Relaxed structures from a DFT study of interstitial Pd in HfZrO4 (Cmmm)

They can include metastable forms and reference structures, such as a clean host or a free molecule. Learned potentials proposed many of the starting structures, and made any amorphous part.

A periodic cell (Hf24O96PdZr24, charge +2), relaxed in r2SCAN:
145
Lattice="-13.71 0 0 -6.855 -6.8707 9.7154 -6.855 6.8707 9.7154" pbc="T T T"
Hf -13.71 0.006 0.027
O -8.941 0.001 0.003
O -4.774 -0.001 0.012
O -2.077 -0.003 0.021
Zr -10.285 0.018 1.613
Zr -3.437 -0.015 1.638
Hf -13.715 -0.007 3.248
O -11.626 -0.006 3.236
O -8.939 -0.002 3.236
Hf -6.865 0.047 3.206
O -4.783 0.014 3.239
O -15.795 -0.014 3.254
Zr -6.587 -3.241 4.799
O -10.28 -2.115 4.875
O -3.486 -2.123 4.85
O -13.701 -1.327 4.862
O -6.8 -1.26 4.867
Zr -10.29 0.005 4.859
Zr -3.443 0.002 4.863
O -13.702 1.32 4.859
O -6.863 1.341 4.855
O -10.272 2.093 4.861
O -3.435 2.113 4.857
Zr -13.694 3.431 4.854
Zr -6.847 3.429 4.858
O -8.215 -3.623 6.272
Hf -17.101 -3.435 6.484
O -15.049 -3.428 6.455
O -12.379 -3.41 6.502
Hf -10.361 -3.376 6.522
O -5.491 -3.381 6.519
O -15.793 -0.009 6.473
Hf -13.712 0 6.473
O -11.625 -0.017 6.487
O -8.933 0.003 6.477
O -4.774 0.015 6.499
Hf -6.857 0.054 6.499
Hf -17.131 3.441 6.468
O -15.051 3.447 6.462
O -12.353 3.419 6.476
Hf -10.271 3.386 6.51
O -8.197 3.435 6.481
O -5.511 3.44 6.48
O -6.898 -5.572 8.067
O -13.739 -5.534 8.094
O -10.26 -4.762 8.071
O -17.132 -4.746 8.102
Zr -6.867 -3.469 8.103
Zr -13.747 -3.424 8.113
O -17.115 -2.101 8.098
O -10.248 -2.12 8.104
O -13.721 -1.313 8.107
O -6.897 -1.345 8.067
Zr -17.122 0.007 8.093
Zr -10.282 0.003 8.098
O -13.712 1.329 8.089
O -6.841 1.315 8.123
O -17.133 2.114 8.089
O -10.271 2.094 8.111
Zr -13.698 3.448 8.079
Zr -6.851 3.417 8.104
O -10.296 4.732 8.107
O -17.136 4.76 8.098
O -6.832 5.528 8.13
O -13.736 5.554 8.093
O -18.49 -6.85 9.714
Hf -10.287 -3.471 9.734
O -8.205 -3.457 9.703
O -19.239 -3.439 9.678
Hf -17.142 -3.403 9.709
O -15.068 -3.427 9.726
O -12.368 -3.434 9.707
Hf -20.559 -0.033 9.723
O -15.785 0.02 9.729
Hf -13.704 0.033 9.698
O -11.622 -0.003 9.725
O -8.922 -0.01 9.706
O -19.211 3.414 9.718
Hf -17.136 3.428 9.689
O -15.059 3.436 9.695
O -12.362 3.434 9.705
Hf -10.286 3.436 9.731
O -8.195 3.433 9.713
O -18.462 0.002 9.754
O -20.568 -5.55 11.343
O -13.72 -5.532 11.321
O -17.15 -4.751 11.309
O -10.279 -4.767 11.343
Zr -20.579 -3.444 11.34
Zr -13.71 -3.441 11.334
O -10.269 -2.125 11.324
O -20.585 -1.336 11.334
O -13.742 -1.317 11.327
Zr -17.124 0.033 11.33
Zr -10.242 -0.014 11.319
O -20.569 1.31 11.33
O -10.252 2.097 11.338
Zr -20.557 3.432 11.32
Zr -13.741 3.452 11.299
O -17.159 4.777 11.301
O -10.254 4.75 11.339
O -20.565 5.545 11.334
O -13.695 5.572 11.325
O -17.095 -2.091 11.365
O -13.73 1.325 11.36
O -17.095 2.135 11.365
O -19.217 -3.452 12.933
Hf -17.135 -3.49 12.933
O -12.366 -3.42 12.945
O -18.499 -0.054 12.914
Hf -13.628 -0.061 12.91
Hf -20.598 -0.001 12.948
O -11.61 -0.028 12.93
O -12.311 3.447 12.867
Hf -10.221 3.419 12.945
O -19.203 3.475 12.937
Hf -17.131 3.54 12.909
O -15.007 3.618 12.939
O -21.908 -3.428 12.958
O -15.058 -3.44 12.955
Hf -10.279 -3.437 12.959
O -22.651 -0.009 12.977
O -21.884 3.425 12.964
O -15.774 0.186 13.159
O -17.192 -2.177 14.566
O -10.29 -2.11 14.57
O -20.507 -1.315 14.582
O -13.711 -1.322 14.558
Zr -17.401 -0.195 14.634
Zr -10.312 -0.006 14.585
O -20.537 1.323 14.569
O -13.481 1.337 14.583
Pd -15.422 1.717 14.573
O -17.362 2.097 14.564
O -10.31 2.111 14.579
Zr -20.533 3.44 14.562
O -15.84 -0.185 16.209
Hf -13.714 -0.105 16.238
O -22.672 0.01 16.184
Hf -20.624 0.015 16.203
O -11.643 -0.04 16.21
O -18.535 -0.012 16.279
Zr -24 0.002 17.828
Zr -17.106 -0.019 17.85
Hf -20.56 -0.003 19.417

A periodic cell (Hf24O96PdZr24, charge +4), relaxed in r2SCAN with forces of up to 0.14 eV/Å left:
145
Lattice="-13.71 0 0 -6.855 -6.8707 9.7154 -6.855 6.8707 9.7154" pbc="T T T"
Hf -13.656 -0.008 0.02
O -2.043 0.022 0.103
Zr -3.438 -0.053 1.674
Zr -10.313 -0.01 1.652
O -15.81 0.003 3.215
Hf -13.703 0.045 3.236
O -8.937 0.008 3.234
O -4.777 -0.032 3.244
O -11.633 -0.004 3.254
Hf -6.859 -0.002 3.274
O -10.271 -2.131 4.837
O -13.724 -1.306 4.837
O -10.338 2.095 4.848
Zr -13.719 -3.399 4.863
Zr -6.842 -3.429 4.889
O -17.139 -2.119 4.867
O -6.856 -1.318 4.866
Zr -17.152 -0.009 4.889
Zr -10.276 -0.038 4.863
O -6.836 1.331 4.858
O -13.652 1.364 4.894
O -3.461 2.099 4.857
Hf -10.181 3.323 6.421
O -15.096 3.41 6.375
O -15.059 -3.46 6.47
Hf -17.145 -3.447 6.488
O -12.372 -3.415 6.482
Hf -10.3 -3.396 6.451
O -8.216 -3.434 6.462
O -5.52 -3.45 6.499
O -15.779 -0.003 6.462
Hf -13.695 -0.041 6.451
O -11.623 -0.021 6.481
O -8.935 0.024 6.469
Hf -6.849 0.01 6.487
O -4.765 0.011 6.498
Hf -17.193 3.441 6.457
O -8.188 3.414 6.458
O -5.519 3.451 6.492
O -12.352 3.68 6.726
O -13.71 -5.551 8.096
O -6.978 -5.568 8.096
O -17.136 -4.773 8.096
O -10.27 -4.73 8.096
Zr -13.726 -3.416 8.096
Zr -6.891 -3.427 8.096
O -17.119 -2.119 8.096
O -10.276 -2.111 8.096
O -13.718 -1.325 8.096
O -6.876 -1.318 8.096
Zr -17.104 -0.011 8.096
Zr -10.269 -0.021 8.096
O -13.725 1.292 8.097
O -6.858 1.336 8.096
O -17.021 2.13 8.096
O -10.284 2.114 8.096
Zr -14.101 3.237 8.096
Zr -6.854 3.435 8.096
O -17.082 4.75 8.096
O -10.066 4.777 8.096
Pd -11.996 5.152 8.096
O -13.927 5.528 8.095
O -6.913 5.554 8.096
O -12.352 3.68 9.465
O -11.641 6.624 9.465
O -15.806 -6.851 9.734
O -15.059 -3.461 9.723
O -19.23 -3.449 9.694
Hf -17.146 -3.447 9.705
O -12.372 -3.415 9.711
Hf -10.3 -3.396 9.741
O -8.216 -3.434 9.731
O -18.475 0.011 9.694
O -15.779 -0.003 9.731
Hf -13.695 -0.042 9.741
O -11.623 -0.022 9.711
O -8.935 0.023 9.723
Hf -6.849 0.01 9.705
Hf -17.193 3.441 9.735
O -8.188 3.414 9.733
O -19.229 3.451 9.7
O -18.475 6.854 9.699
Hf -13.813 -6.761 9.771
Hf -10.181 3.323 9.771
O -15.096 3.41 9.817
O -20.533 -5.537 11.335
O -13.656 -5.532 11.344
O -17.159 -4.768 11.334
O -10.342 -4.801 11.297
Zr -20.553 -3.429 11.303
Zr -13.719 -3.399 11.329
O -17.139 -2.119 11.326
O -20.566 -1.318 11.326
Zr -17.152 -0.008 11.304
Zr -10.276 -0.038 11.329
O -20.547 1.331 11.334
O -13.652 1.364 11.298
O -17.171 2.099 11.335
O -10.337 2.095 11.344
O -10.297 4.725 11.311
O -13.697 5.579 11.311
O -10.271 -2.131 11.355
O -13.724 -1.307 11.356
Zr -20.537 3.444 11.367
Zr -13.702 3.486 11.39
O -17.158 4.745 11.355
O -20.547 5.559 11.355
O -19.217 -3.405 12.948
Hf -17.136 -3.435 12.918
O -12.361 -3.433 12.938
Hf -20.569 -0.001 12.918
O -18.488 -0.032 12.948
O -11.633 -0.004 12.938
O -21.912 3.426 12.949
O -15.04 3.431 12.93
Hf -10.291 -3.482 12.956
O -21.895 -3.44 12.977
O -15.057 -3.445 12.959
O -22.647 0.008 12.959
O -15.81 0.003 12.978
Hf -13.703 0.045 12.956
O -19.216 3.437 12.969
Hf -17.146 3.389 12.951
Hf -10.28 3.435 12.99
O -12.362 3.466 12.96
Zr -20.557 -3.384 14.518
Zr -13.682 -3.427 14.54
Zr -17.148 -0.053 14.518
Zr -10.313 -0.011 14.54
O -17.152 -2.146 14.597
O -10.302 -2.126 14.552
O -20.551 -1.292 14.597
O -13.691 -1.311 14.552
O -20.512 1.339 14.564
O -13.679 1.334 14.572
O -17.198 2.07 14.61
O -10.303 2.103 14.574
O -15.753 0.023 16.09
Hf -20.668 0.11 16.136
O -22.661 0.02 16.174
Hf -13.656 -0.008 16.172
O -11.62 -0.016 16.208
O -18.496 -0.246 16.442
Zr -23.994 -0.001 17.812
Zr -16.745 0.197 17.812

A periodic cell (Hf24O96PdZr24), relaxed in r2SCAN:
145
Lattice="-13.71 0 0 -6.855 -6.8707 9.7154 -6.855 6.8707 9.7154" pbc="T T T"
Zr -10.295 0.006 1.624
Zr -3.446 0.005 1.624
O -15.798 -0.006 3.234
Hf -13.72 -0.003 3.231
O -11.637 0.001 3.249
O -8.94 -0.022 3.232
Hf -6.86 -0.014 3.239
O -4.779 -0.001 3.244
O -13.759 1.309 4.834
O -6.845 1.315 4.85
O -10.219 2.091 4.822
Zr -13.713 -3.42 4.854
O -17.134 -2.108 4.861
O -10.28 -2.114 4.858
O -13.713 -1.321 4.858
O -6.859 -1.327 4.861
Zr -10.28 -0.015 4.854
Zr -3.426 0.004 4.857
O -3.429 2.116 4.859
O -12.358 3.145 6.405
Hf -10.2 3.352 6.449
Hf -17.139 -3.435 6.475
O -15.055 -3.439 6.477
O -12.359 -3.442 6.469
Hf -10.279 -3.441 6.464
O -8.199 -3.43 6.476
O -5.509 -3.436 6.476
O -15.794 -0.006 6.476
Hf -13.714 0.005 6.464
O -11.634 0.008 6.469
O -8.938 0.004 6.477
Hf -6.854 0 6.475
O -4.774 0.001 6.476
Hf -17.141 3.442 6.476
O -15.062 3.432 6.466
O -8.159 3.382 6.455
O -5.501 3.44 6.486
O -13.723 -5.535 8.102
O -6.864 -5.548 8.093
O -17.142 -4.756 8.094
O -10.238 -4.723 8.112
Zr -13.704 -3.426 8.094
Zr -6.855 -3.434 8.095
O -17.136 -2.112 8.094
O -10.286 -2.109 8.086
O -13.707 -1.327 8.086
O -6.857 -1.323 8.093
Zr -17.138 -0.001 8.095
Zr -10.289 -0.01 8.094
O -13.756 1.287 8.113
O -6.851 1.32 8.094
O -17.129 2.113 8.092
O -10.269 2.1 8.103
Zr -13.782 3.357 8.115
Zr -6.858 3.432 8.106
O -17.127 4.763 8.101
O -6.866 5.543 8.1
O -10.02 4.746 8.159
O -13.975 5.562 8.161
Hf -20.558 -6.868 9.716
Hf -13.725 -6.85 9.723
O -15.812 -6.817 9.74
O -11.625 -6.83 9.723
O -8.924 -6.817 9.744
O -19.214 -3.437 9.709
Hf -17.133 -3.437 9.712
O -15.052 -3.432 9.712
O -12.356 -3.432 9.711
Hf -10.274 -3.41 9.727
O -8.193 -3.423 9.722
O -18.489 0.002 9.709
O -15.8 -0.013 9.722
Hf -13.719 -0.026 9.728
O -11.637 -0.004 9.711
O -8.941 -0.004 9.712
Hf -6.86 0.001 9.711
O -19.216 3.434 9.71
Hf -17.145 3.432 9.716
O -15.069 3.383 9.744
O -12.368 3.394 9.724
Hf -10.27 3.415 9.723
O -8.182 3.386 9.739
O -20.548 -5.548 11.335
O -17.142 -4.755 11.332
O -10.283 -4.746 11.336
Zr -20.549 -3.437 11.333
Zr -13.707 -3.442 11.33
O -17.136 -2.11 11.328
O -10.277 -2.103 11.343
O -20.567 -1.325 11.328
O -13.716 -1.332 11.344
Zr -17.154 0.002 11.333
Zr -10.285 0.006 11.329
O -20.561 1.32 11.331
O -13.71 1.31 11.336
O -17.155 2.112 11.335
Zr -20.554 3.43 11.339
Zr -13.692 3.43 11.34
O -17.138 4.762 11.323
O -10.289 4.759 11.324
O -20.565 5.544 11.323
O -13.704 5.547 11.323
O -13.723 -5.546 11.351
O -10.269 2.111 11.35
O -21.906 -3.45 12.941
Hf -17.125 -3.427 12.943
O -15.039 -3.433 12.949
O -12.35 -3.439 12.941
O -22.664 -0.001 12.949
Hf -20.578 -0.007 12.943
O -15.797 0.013 12.942
O -11.643 0.003 12.941
Hf -17.128 3.439 12.946
O -15.05 3.441 12.95
O -21.909 3.456 12.948
O -19.211 -3.428 12.962
Hf -10.271 -3.435 12.955
O -18.492 -0.007 12.962
Hf -13.722 0 12.955
O -19.211 3.435 12.964
O -12.359 3.437 12.96
Hf -10.278 3.449 12.955
O -20.626 1.344 14.539
O -17.09 2.126 14.55
Zr -20.571 -3.437 14.568
Zr -13.677 -3.443 14.558
O -17.095 -2.13 14.56
O -10.284 -2.106 14.574
O -20.609 -1.305 14.558
O -13.708 -1.329 14.574
Zr -17.132 0.002 14.568
Zr -10.317 0.008 14.558
O -13.71 1.32 14.574
O -10.293 2.12 14.565
Zr -13.712 3.432 14.573
O -18.489 0.283 16.124
O -15.787 0.004 16.182
Hf -13.707 -0.006 16.192
O -11.637 -0.004 16.201
O -22.688 0.053 16.17
Hf -20.648 0.082 16.165
Pd -18.855 -1.725 16.983
Zr -23.99 0.003 17.821
Zr -17.069 0.076 17.83
O -25.342 0.001 19.424

A periodic cell (Hf24O96PdZr24, charge -2), relaxed in r2SCAN with forces of up to 0.11 eV/Å left:
145
Lattice="-13.71 0 0 -6.855 -6.8707 9.7154 -6.855 6.8707 9.7154" pbc="T T T"
Hf -13.664 0.003 0.018
Zr -3.4 -0.011 1.546
Zr -10.221 0.016 1.609
O -15.762 -0.011 3.23
Hf -13.684 0.002 3.244
O -11.596 -0.018 3.227
O -8.896 -0.007 3.247
Hf -6.813 -0.006 3.213
O -4.737 -0.012 3.2
Zr -17.113 -0.005 4.827
O -6.769 1.312 4.822
Zr -6.751 3.401 4.842
Zr -6.795 -3.371 4.853
O -17.123 -2.112 4.864
O -10.227 -2.138 4.892
O -13.672 -1.327 4.863
O -6.798 -1.291 4.857
Zr -10.258 -0.05 4.868
O -13.691 1.32 4.86
O -17.128 2.107 4.861
O -10.28 2.086 4.874
Hf -10.136 -3.78 6.506
O -12.297 -3.494 6.484
Hf -17.073 -3.445 6.478
O -14.997 -3.425 6.468
O -5.463 -3.441 6.483
O -8.124 -3.32 6.476
O -15.77 -0.005 6.461
Hf -13.688 -0.002 6.476
O -11.611 -0.015 6.479
O -8.898 0.004 6.477
O -4.746 0.009 6.466
Hf -6.828 0.062 6.482
O -8.157 3.186 6.496
Hf -17.098 3.445 6.474
O -15.035 3.43 6.461
O -12.373 3.4 6.497
O -5.476 3.431 6.487
Hf -10.307 3.482 6.512
O -13.703 -5.551 8.093
O -17.108 -4.751 8.096
Zr -13.625 -3.44 8.085
Zr -6.808 -3.353 8.107
O -10.226 -2.17 8.057
O -17.117 -2.107 8.084
O -13.684 -1.33 8.086
O -6.806 -1.276 8.094
Zr -10.258 -0.069 8.082
Zr -17.112 0.002 8.088
O -13.707 1.312 8.097
O -6.793 1.345 8.117
O -17.113 2.113 8.085
O -10.286 2.073 8.098
Zr -13.703 3.426 8.105
Zr -6.829 3.499 8.095
O -17.13 4.762 8.087
O -13.712 5.534 8.083
O -6.698 5.597 8.143
O -6.829 -5.479 8.171
O -10.477 4.705 8.224
O -10.476 -4.781 8.288
O -18.441 -6.834 9.735
O -19.197 -3.397 9.734
Hf -17.113 -3.415 9.723
O -15.036 -3.438 9.687
Hf -10.29 -3.396 9.711
O -8.19 -3.41 9.69
Hf -20.538 0.035 9.719
O -18.462 0.006 9.706
O -15.77 -0.006 9.699
Hf -13.693 -0.013 9.714
O -11.606 -0.039 9.714
O -8.911 -0.01 9.705
O -19.217 3.416 9.728
Hf -17.142 3.422 9.718
O -15.057 3.438 9.71
O -12.387 3.366 9.744
Hf -10.299 3.379 9.711
O -8.201 3.461 9.684
O -11.598 6.832 9.699
O -8.887 6.837 9.668
O -12.372 -3.358 9.765
O -13.701 -5.551 11.316
O -20.564 -5.542 11.349
O -17.103 -4.767 11.297
O -10.227 -4.765 11.334
Zr -20.59 -3.434 11.327
Zr -13.751 -3.43 11.33
O -17.095 -2.12 11.337
O -20.571 -1.319 11.328
O -13.72 -1.321 11.342
Zr -17.129 0.005 11.349
Zr -10.25 -0.005 11.34
O -20.578 1.336 11.342
O -13.693 1.32 11.317
O -17.117 2.132 11.325
Zr -20.598 3.448 11.334
Zr -13.725 3.423 11.337
O -10.242 4.741 11.335
O -17.115 4.785 11.283
O -13.697 5.539 11.321
O -20.556 5.556 11.337
O -10.262 -2.104 11.379
O -10.253 2.093 11.371
O -19.236 -3.521 12.9
O -12.34 -3.495 12.911
Hf -10.259 -3.458 12.944
O -18.499 -0.007 12.896
O -11.614 0.037 12.923
O -15.78 0.058 12.919
O -19.221 3.522 12.897
O -12.34 3.463 12.934
Hf -17.143 -3.486 12.976
O -21.897 -3.427 12.974
O -15.043 -3.435 12.994
O -22.641 -0.008 12.976
Hf -20.551 -0.007 12.952
Hf -13.711 0.013 12.952
O -21.885 3.432 12.983
Hf -10.248 3.444 12.953
Hf -17.13 3.526 12.952
O -15.041 3.45 12.976
O -17.422 -2.163 14.442
O -17.341 2.158 14.404
O -13.496 -1.336 14.489
O -13.664 1.373 14.532
Zr -20.501 -3.431 14.562
O -10.294 -2.116 14.568
O -20.552 -1.331 14.57
Zr -10.322 0 14.572
Zr -17.144 0.074 14.592
O -20.541 1.32 14.563
O -23.975 2.115 14.574
Zr -20.452 3.428 14.579
Pd -15.434 -1.51 15.581
O -22.653 -0.005 16.177
Hf -20.559 0.001 16.19
O -18.508 0 16.201
O -11.645 0.065 16.204
Hf -13.741 0.226 16.231
O -15.984 1.13 16.215
Zr -17.012 -0.057 17.691
Zr -23.986 0.006 17.81
O -22.611 -0.005 19.409
Hf -20.501 -0.009 19.411

A periodic cell (Hf24O96PdZr24, charge -1, atomic moments summing to 0.8 μB), relaxed in r2SCAN with forces of up to 0.11 eV/Å left:
145
Lattice="-13.71 0 0 -6.855 -6.8707 9.7154 -6.855 6.8707 9.7154" pbc="T T T"
Hf -13.713 0.003 0.006
Zr -10.312 0.01 1.628
Zr -3.448 -0.002 1.619
O -15.801 -0.014 3.242
Hf -13.727 -0.017 3.237
O -8.944 -0.019 3.234
Hf -6.863 -0.009 3.244
O -11.643 0.003 3.259
O -4.783 -0.003 3.257
O -13.784 1.297 4.828
O -10.221 2.098 4.827
Zr -13.713 -3.432 4.856
O -17.13 -2.11 4.868
O -10.278 -2.109 4.867
O -13.713 -1.328 4.867
O -6.861 -1.327 4.868
Zr -17.134 0.002 4.86
Zr -10.278 -0.003 4.856
O -6.849 1.317 4.859
O -17.137 2.115 4.861
Zr -13.731 3.426 4.85
Zr -6.832 3.43 4.853
O -12.364 3.109 6.355
Hf -10.281 -3.456 6.472
Hf -17.138 -3.438 6.481
O -15.055 -3.439 6.482
O -12.361 -3.442 6.471
O -8.197 -3.432 6.482
O -5.506 -3.436 6.48
O -15.794 -0.004 6.483
Hf -13.71 0.019 6.472
O -11.631 0.004 6.47
O -8.937 0.003 6.483
Hf -6.854 0.001 6.48
O -4.775 -0.001 6.48
Hf -17.141 3.442 6.48
O -15.067 3.44 6.469
Hf -10.225 3.388 6.462
O -8.167 3.392 6.455
O -5.504 3.439 6.49
O -13.715 -5.533 8.102
O -6.862 -5.549 8.095
O -17.139 -4.756 8.094
O -10.252 -4.735 8.114
Zr -13.701 -3.425 8.097
Zr -6.856 -3.435 8.095
O -17.136 -2.112 8.097
O -10.284 -2.112 8.09
O -13.709 -1.324 8.09
O -6.855 -1.325 8.096
Zr -17.137 -0.002 8.096
Zr -10.291 -0.011 8.097
O -13.734 1.298 8.114
O -6.851 1.319 8.095
O -17.13 2.112 8.095
O -10.281 2.097 8.102
Zr -13.742 3.398 8.112
Zr -6.874 3.437 8.108
O -17.128 4.761 8.106
O -6.863 5.544 8.106
O -9.936 4.729 8.207
O -14.039 5.576 8.2
Hf -13.73 -6.845 9.73
O -19.213 -3.44 9.708
Hf -17.131 -3.439 9.714
O -15.051 -3.435 9.714
O -12.359 -3.433 9.715
Hf -10.275 -3.427 9.721
O -8.193 -3.43 9.719
O -18.488 0.002 9.709
O -15.798 -0.006 9.719
Hf -13.716 -0.01 9.722
O -11.633 -0.004 9.716
O -8.94 -0.001 9.714
Hf -6.859 0.001 9.713
O -19.209 3.435 9.707
Hf -17.131 3.43 9.721
Hf -10.259 3.409 9.73
O -15.823 -6.786 9.759
O -11.643 -6.828 9.753
O -8.925 -6.821 9.757
O -8.165 3.346 9.761
O -15.064 3.387 9.752
O -12.346 3.392 9.757
O -20.545 -5.553 11.341
O -17.152 -4.754 11.331
O -10.289 -4.75 11.339
Zr -20.549 -3.441 11.334
Zr -13.706 -3.438 11.337
O -17.134 -2.108 11.322
O -10.28 -2.107 11.339
O -20.568 -1.329 11.322
O -13.712 -1.329 11.34
Zr -17.151 0.003 11.335
Zr -10.285 0.001 11.337
O -20.548 1.314 11.331
O -13.705 1.314 11.339
O -17.154 2.115 11.342
Zr -20.532 3.423 11.344
Zr -13.69 3.436 11.333
O -17.137 4.766 11.324
O -10.281 4.753 11.339
O -20.563 5.537 11.324
O -13.71 5.553 11.337
O -13.732 -5.537 11.37
O -10.256 2.1 11.371
O -21.916 -3.46 12.922
O -15.041 -3.432 12.95
O -12.353 -3.436 12.948
Hf -20.572 -0.01 12.95
O -15.787 0.023 12.926
O -11.639 -0.001 12.948
O -21.902 3.453 12.95
O -19.216 -3.427 12.955
Hf -17.131 -3.429 12.95
Hf -10.275 -3.436 12.951
O -22.66 -0.007 12.951
O -18.487 -0.01 12.955
Hf -13.717 0 12.951
O -19.202 3.433 12.975
O -15.045 3.449 12.958
O -12.353 3.437 12.971
Hf -10.273 3.444 12.96
Hf -17.119 3.451 12.954
O -17.078 -2.119 14.536
O -20.62 -1.318 14.539
O -20.627 1.337 14.541
O -17.063 2.135 14.544
O -10.285 -2.11 14.574
O -13.706 -1.326 14.574
Zr -17.12 0.007 14.567
Zr -10.306 0.004 14.568
O -13.709 1.319 14.577
O -10.287 2.117 14.574
Zr -13.711 3.433 14.575
O -18.485 0.331 16.076
O -22.679 0.042 16.171
O -15.779 -0.008 16.182
Hf -13.705 -0.008 16.195
O -11.632 -0.005 16.205
Hf -20.623 0.052 16.176
Pd -18.847 -1.713 16.948
Zr -23.973 -0.003 17.822
Zr -17.095 0.035 17.83
O -25.346 -0.001 19.422

A periodic cell (Hf24O96PdZr24, charge +1, atomic moments summing to 1 μB), relaxed in r2SCAN:
145
Lattice="-13.71 0 0 -6.855 -6.8707 9.7154 -6.855 6.8707 9.7154" pbc="T T T"
O -11.647 -0.003 0.009
Hf -6.878 -0.003 0.018
O -2.089 0.009 0.016
Hf -0.006 -0.001 0.001
Zr -10.29 0.001 1.628
Zr -3.465 0.003 1.631
O -15.806 -0.011 3.224
Hf -13.724 -0.016 3.225
O -11.641 -0.014 3.246
O -8.943 -0.025 3.237
Hf -6.866 -0.001 3.249
O -4.783 -0.002 3.248
O -13.757 1.315 4.832
O -10.234 2.064 4.805
Zr -13.758 3.393 4.828
Zr -13.708 -3.393 4.853
Zr -6.86 -3.435 4.861
O -17.131 -2.111 4.86
O -10.285 -2.135 4.867
O -13.713 -1.308 4.871
O -6.863 -1.323 4.866
Zr -10.289 -0.054 4.853
Zr -17.135 0 4.862
O -6.845 1.323 4.857
O -17.125 2.116 4.856
O -15.052 -3.452 6.478
O -12.361 -3.454 6.475
Hf -10.279 -3.471 6.472
Hf -17.14 -3.438 6.473
O -8.201 -3.439 6.478
O -5.51 -3.438 6.476
O -15.791 0.003 6.476
Hf -13.713 0.035 6.482
O -11.632 0.018 6.479
O -8.941 0.016 6.475
Hf -6.852 0.003 6.48
O -4.773 0.003 6.478
O -12.346 3.129 6.48
Hf -10.126 3.228 6.456
Hf -17.135 3.439 6.476
O -15.051 3.446 6.471
O -8.136 3.369 6.48
O -5.489 3.445 6.474
O -10.257 4.733 8.046
O -6.868 -5.552 8.098
O -13.758 -5.5 8.149
O -17.148 -4.759 8.097
O -10.236 -4.75 8.122
Zr -13.704 -3.382 8.1
Zr -6.857 -3.435 8.092
O -17.13 -2.113 8.088
O -10.279 -2.127 8.082
O -13.708 -1.301 8.087
O -6.861 -1.324 8.094
Zr -17.133 -0.001 8.093
Zr -10.284 -0.043 8.1
O -13.76 1.326 8.119
O -6.845 1.321 8.107
O -17.129 2.115 8.095
O -10.22 2.077 8.133
Zr -13.769 3.428 8.122
Zr -6.806 3.431 8.114
O -17.132 4.761 8.1
O -6.861 5.543 8.098
O -13.856 5.591 8.109
O -15.817 -6.853 9.726
O -19.21 -3.433 9.707
Hf -17.126 -3.435 9.705
O -15.05 -3.411 9.716
O -12.352 -3.421 9.708
Hf -10.268 -3.419 9.729
O -8.187 -3.424 9.729
O -18.489 -0.005 9.709
O -15.801 -0.009 9.728
Hf -13.719 0.003 9.729
O -11.631 -0.006 9.713
O -8.936 -0.025 9.719
Hf -6.859 -0.008 9.714
O -19.208 3.429 9.73
Hf -17.136 3.433 9.718
O -15.056 3.413 9.735
Hf -10.276 3.443 9.717
O -8.192 3.447 9.708
O -12.362 3.461 9.683
O -20.556 -5.549 11.338
O -13.71 -5.547 11.346
O -17.138 -4.76 11.323
O -10.291 -4.757 11.332
Zr -20.528 -3.438 11.323
Zr -13.703 -3.437 11.325
O -17.139 -2.114 11.331
O -10.276 -2.107 11.343
O -20.555 -1.326 11.342
O -13.714 -1.322 11.341
Zr -17.164 -0.003 11.324
Zr -10.276 0.006 11.329
O -20.568 1.315 11.341
O -13.696 1.328 11.334
O -17.151 2.107 11.335
O -10.28 2.12 11.328
Zr -20.571 3.429 11.34
Zr -13.683 3.438 11.345
O -17.134 4.757 11.328
O -10.293 4.761 11.327
O -20.571 5.542 11.327
O -13.708 5.549 11.338
O -15.031 -3.453 12.943
O -21.904 -3.444 12.938
Hf -17.115 -3.433 12.935
O -12.346 -3.433 12.944
O -15.792 0.022 12.934
O -11.639 0.006 12.939
Hf -17.129 3.432 12.94
O -15.046 3.444 12.941
O -21.911 3.46 12.95
O -19.208 -3.417 12.984
Hf -10.277 -3.434 12.953
O -22.656 -0.011 12.961
Hf -20.571 -0.008 12.952
O -18.485 -0.026 12.986
Hf -13.712 0.002 12.95
O -19.216 3.441 12.956
O -12.359 3.44 12.961
Hf -10.279 3.444 12.955
Zr -13.668 -3.436 14.55
Zr -17.079 0.007 14.547
O -20.627 1.359 14.536
O -17.087 2.109 14.55
O -16.993 -2.156 14.56
O -23.987 -2.108 14.572
O -20.591 -1.298 14.624
O -13.716 -1.325 14.57
Zr -10.332 0.004 14.555
O -13.719 1.32 14.574
O -10.293 2.115 14.562
Pd -18.852 -1.718 16.193
O -15.797 -0.011 16.199
Hf -13.713 -0.003 16.193
O -11.65 -0.01 16.195
O -22.712 0.067 16.189
Hf -20.723 0.207 16.213
O -18.502 0.306 16.19
Zr -24.035 0.001 17.834
Zr -17.09 0.042 17.841
O -18.495 -0.019 19.4
